DFT results

Crystal	Space group	Case	lab value	Theory	Result
Ba3RhSb2Sr3	P-62m, no. 189	-	-	r2SCAN meta-GGA	shear modulus μ 17 GPa; Young's modulus of elasticity 44 GPa
N32Zr31	Pm-3m, no. 221	-	-	r2SCAN meta-GGA	bulk modulus B0 257 GPa
B6Ni20Sn2V	Fm-3m, no. 225	-	-	r2SCAN meta-GGA	bulk modulus B0 235 GPa
raspite (PbWO4)	P21/c	-	optical gap 3.75 eV (6 K, exciton band from reflectance with Kramers-Kronig analysis)	HSE06 hybrid DFT	theoretical smallest valence-to-conduction band separation at the same k-point 3.95 eV; bandgap calculated with spin–orbit coupling (SOC) 3.75 eV
AsCd2Sb3Sn2	C2, no. 5	-	-	r2SCAN+rVV10	calculated density 5.73 g/cc; energy above the convex hull of competing phases 9 meV atom⁻¹; atomization energy per atom 2.71 eV/atom
Cr3O6Ru	C2, no. 5	-	-	HSE06 hybrid DFT	theoretical smallest valence-to-conduction band separation at the same k-point 2.13 eV; bandgap calculated with spin–orbit coupling (SOC) 2.01 eV
C4O7Sc10	P-1, no. 2	-	-	HSE06 hybrid DFT	theoretical smallest valence-to-conduction band separation at the same k-point 1.42 eV
brizziite (sodium antimonate)	-	H interstitial defect (H_i)	-	r2SCAN, against HSE06's band edges	donor ionization energy 1.01 eV; depth of the defect's deepest level from the nearer band edge 1.01 eV; ΔE_form(H_i, q = +1, EF = E_VBM) for a H2 gas reservoir -2.36 eV